First-principles data

ZrGeSi [Cmcm], without spin polarization
functional: r²SCAN
cohesive energy: 5.39 eV/atom
states at Fermi level: 0.201 per eV per atom

LiBiMgCl6 [R3]
functional: r2SCAN+rVV10
density-of-states mass of the electrons: 3.09 mₑ
electron mass in the lightest direction: 0.93 mₑ
electrons' distance to the next band at their edge: 1.04 eV
density-of-states mass of the holes: 12.86 mₑ
hole mass in the lightest direction: 2.90 mₑ
hole mass in the heaviest direction: 22.17 mₑ

Si: silicon with 1 As, 1 F and 2 H added, and 2 Si removed, structure d2d184
functional: our DFT code (PBEsol)
energy from the start: -1.45 eV

L12 ScAl<sub>3</sub> (100)
functional: r2SCAN+rVV10
surface energy: 1.60 J/m²

Mg-Ir-Pd compound Mg<sub>3</sub>IrPd<sub>2</sub> [Cmmm]
functional: r²SCAN
formation energy: -0.62 eV per atom

Si<sub>2</sub>(CN<sub>2</sub>)N<sub>2</sub> [Aea2], compare: mixture
functional: BEEF-vdW
formation energy in BEEF-vdW: -0.607 eV per atom
spread of the formation energy over BEEF-vdW's ensemble: 0.121 eV per atom
spread of the energy above the mixture of its competing phases: 20 meV per atom
share of the ensemble in which it lies below the mixture of its competing phases: 0.0 %

cobalt copper germanide (Co<sub>2</sub>CuGe) [P-3m1]
functional: r²SCAN
formation energy: 0.05 eV per atom

H|Si1Ge1|CN at +2% strain with 20×10¹² electrons per cm²
functional: VASP (PBE, rigid bands)
Stark shift of the gap: -53 meV
capacitance-equivalent thickness: 1.74 nm

francium gallium fluoride (FrGaF<sub>4</sub>) [I4<sub>1</sub>/a]
functional: r²SCAN
density: 4.74 g/cm³
energy above competing phases: 75 meV/atom

BPSe2S2 [P-4]
functional: r2SCAN+rVV10
computed band gap: 1.90 eV

AlIn<sub>3</sub>Sb<sub>4</sub> under +1.15% strain
functional: golden rule with model ε(q) on k·p from HSE with spin-orbit coupling, exact exchange interpolated by composition
log10 of the direct hole Auger coefficient Cp: -29.56 cm⁶/s

CdI2-type ZrTe<sub>2</sub>
functional: r2SCAN+D4
formation energy: -1.06 eV per atom
measured: formation enthalpy -1.016 eV/atom (powder, 298.15 K, fluorine combustion calorimetry)

Tl2Cd3Br8 [R-3m]
functional: HSE06
computed least direct gap: 4.01 eV

PbCu<sub>2</sub>SiS<sub>4</sub> [Ama2]
functional: r2SCAN+rVV10
density: 5.14 g/cm³
cohesive energy: 4.13 eV/atom
measured: PbCu2SiS4 (α, trigonal): density 5.0664 g/cm³ (calculated from X-ray cell)

cesium strontium hydride (CsSrH<sub>3</sub>) [Pm-3m]
functional: r²SCAN
computed band gap: 3.26 eV

lanthanum vanadium nitride (La<sub>3</sub>V<sub>2</sub>N<sub>6</sub>) [I4/mmm]
functional: r²SCAN
formation energy: -1.53 eV per atom

delafossite CuInO2 [R-3m]
functional: r2SCAN+rVV10
net magnetic moment: 0.00 μB per atom

AlIn3P2As2 on Ga3InAs4 at +0.2% strain, anion first
functional: our DFT code (PBE)
remark: positive if it keeps its carrier in the second material
conduction band offset: 0.396 eV

cesium sulfide (Cs<sub>2</sub>S<sub>2</sub>) [Immm]
functional: r²SCAN
formation energy: -1.13 eV per atom

lanthanum palladium boride (LaPd<sub>3</sub>B) [Pm-3m]
functional: r²SCAN
net magnetic moment: 0.00 μB per atom

Cu-Cd-Zn-In compound Cu<sub>3</sub>CdZnIn [Pmma], (001) surface
functional: RPBE
adsorption energy of H by RPBE: -0.08 eV
adsorption energy of CH3 by RPBE: 1.15 eV
adsorption energy of H less that of CH3 by RPBE: -1.23 eV

zinc nickel fluoride (ZnNiF<sub>6</sub>) [P-31c]
functional: r2SCAN+rVV10
volume: 12.2 Å³ per atom

Ru-covered Re(0001) under a strain of +1.5% at 180 °C
functional: VASP (RPBE)
d-band centre: -1.19 eV
lowest exchange energy with the second layer: 0.45 eV
CO adsorption energy: -1.61 eV
CO coverage: 0.50 ML

Ba<sub>2</sub>PI [R-3m]
functional: HSE06
computed band gap: 1.91 eV

zirconium nickel copper silicide (ZrNiCuSi<sub>2</sub>) [P4/nmm]
functional: r²SCAN
volume: 13.9 Å³ per atom

gadolinium platinum aluminum silicide (Gd<sub>2</sub>PtAl<sub>4</sub>Si<sub>2</sub>) [I4/mmm]
functional: r²SCAN
net magnetic moment: 0.00 μB per atom

barium nickel phosphide (BaNiP) [P6<sub>3</sub>/mmc], (0001) surface, without spin polarization
functional: PBE
surface energy: 0.86 J/m²

ThZnPN (11-20) [R-3m]
functional: r2SCAN+rVV10
ionisation energy by the slab's functional: 3.98 eV
electron affinity by the slab's functional: 2.66 eV

ScNi3Ru3P4 [Amm2]
functional: PBEsol
formation energy: -0.80 eV per atom

scandium hafnium nitride (ScHf<sub>10</sub>N<sub>12</sub>) [P-31m]
functional: r²SCAN
volume: 12.0 Å³ per atom

thallium copper beryllium selenide (TlCuBeSe<sub>2</sub>) [Cmme], (010) surface
functional: r2SCAN+rVV10
semilocal ionisation energy: 3.59 eV
semilocal electron affinity: 2.57 eV

RuAl3 [P63/mmc]
functional: r²SCAN
formation energy: -0.59 eV per atom